DFT results

Within HSE06@PBE, the (001) surface of rock-salt NaBr in Fm-3m (12.1 Å film) is found to have a computed smallest direct gap of 5.284 eV. In the lab, bulk NaBr (Fm-3m) shows a band gap of 7.1 eV.

Within PBE0@PBE, a (010) slab of Sr$_3$P$_4$ (strontium phosphide) in Fdd2, No. 43 (t$_{film}$ = 8.6 Å) is found to have a computed smallest direct gap of 2.402 eV.

Within r2SCAN meta-GGA, roquesite (copper indium sulfide) is found to have a computed smallest direct gap of 0.265 eV. Measurements on CuInS2 (I-42d) find a band gap of 1.5 eV (chalcopyrite).

Within HSE06+D3(BJ), the (110) surface of chalcopyrite CdGeAs2 in I-42d (4.2 Å film) is found to have a computed smallest direct gap of 1.566 eV. Experiment gives bulk CdGeAs2 (I-42d) a band gap of 0.57 eV.

A (100) slab of ordered Hf$_{0.2}$Zr$_{0.8}$O$_2$ in I4/m, No. 87 (t$_{film}$ = 8.0 Å) was studied in PBE0@PBE, where its computed smallest direct gap equals 3.131 eV.

Within r2SCAN meta-GGA, a sheet of BN in P-6m2 (2 layers) is found to have a computed smallest direct gap of 5.189 eV. Experiment gives BN (hexagonal (layered), P63/mmc) a smallest direct gap of 6.42 eV (film, 300 K, photocurrent excitation spectroscopy).

Within DFT (PBE), the (010) surface of LiPbOI in C2/m (8.1 Å film) is found to have a computed smallest direct gap of 2.733 eV.

The (11-20) surface of Cd2Zn3S5 in R3m (3.9 Å film) was studied in PBEsol+D3(BJ), where its computed smallest direct gap equals 2.878 eV.

Within revTPSS, a (110) slab of rock-salt calcium selenide (t$_{film}$ = 8.4 Å) is found to have a computed smallest direct gap of 2.384 eV. Experimentally, bulk CaSe (NaCl structure, Fm-3m) has a smallest direct gap of 4.9 eV (2 K, at X).

The (100) surface of MgZn2SeTe2 in Imm2 (4.3 Å film) was studied in DFT (PBEsol), where its computed smallest direct gap equals 2.426 eV.

NaAg$_2$SbS$_4$ in I$\bar{4}$2m, No. 121 was studied in PBE+D3(BJ), where its computed smallest direct gap equals 0.684 eV.

Within HSE06@PBE, the (10-10) surface of NaBaBi in P-62m (14.8 Å film) is found to have a computed smallest direct gap of 0.815 eV.

The (11-20) surface of YAlN2 in P3m1 (6.9 Å film) was studied in HSEsol, where its computed smallest direct gap equals 2.581 eV.

CaGaGeH in P3m1 was studied in PBE0@PBE, where its computed smallest direct gap equals 2.237 eV.

Within PW91, the (001) surface of rock-salt YN in Fm-3m (22.1 Å film) is found to have a computed smallest direct gap of 0.198 eV. Experimentally, bulk YN (Fm-3m) has a smallest direct gap of 1.45 eV (powder, optical absorption edge).

Cs$_3$Rb$_3$Cl$_3$IBr$_2$ in Cmm2, No. 35 was studied in HSE06 hybrid DFT, where its computed smallest direct gap equals 5.504 eV.

A (100) slab of AlPO$_4$ (aluminium phosphate) in I$\bar{4}$, No. 82 (t$_{film}$ = 10.1 Å) was studied in HSE06@PBE, where its computed smallest direct gap equals 5.763 eV.

Al$_6$P$_3$As$_2$Sb in C2, No. 5 was studied in HSE03, where its computed smallest direct gap equals 1.668 eV.

A 2D form of β-gallium(II) sulfide (3L) was studied in HSE06@PBE, where its computed smallest direct gap equals 2.808 eV. Experimentally, bulk GaS (P63/mmc) has a smallest direct gap of 2.8 eV (298 K, approximate one-photon absorption edge).

ordered Hf$_{0.5}$Zr$_{0.5}$O$_2$ in P2$_1$, No. 4 was studied in PBE0@PBE, where its computed smallest direct gap equals 6.485 eV.

wurtzite InAs in P63mc was studied in HSE06 hybrid DFT, where its computed smallest direct gap equals 0.473 eV. Experimentally, InAs (wurtzite, P63mc) has a band gap of 0.44 eV (nanostructure, 300 K, polarized photocurrent spectroscopy).

A 2D form of ordered GaSe$_{0.5}$S$_{0.5}$ in P3m1, No. 156 (number of layers: 1) was studied in SCAN, where its computed smallest direct gap equals 2.721 eV.

The (10-10) surface of wurtzite ZnSe in P63mc (13.8 Å film) was studied in HSE06@PBE, where its computed smallest direct gap equals 2.645 eV. Experimentally, bulk ZnSe (wurtzite, P63mc) has a band gap of 2.8 eV.

1T-hafnium disulfide was studied in DFT (PBEsol), where its computed smallest direct gap equals 1.692 eV.